Calculated properties

- BaAl2O4 [P6322], -1.5% uniaxial strain along [1-100]: r²SCAN+rVV10 volume 14.6 Å³ per atom; vs experiment: unstrained BaAl2O4 (P6322): volume = 14.88 Å³/atom (diffraction)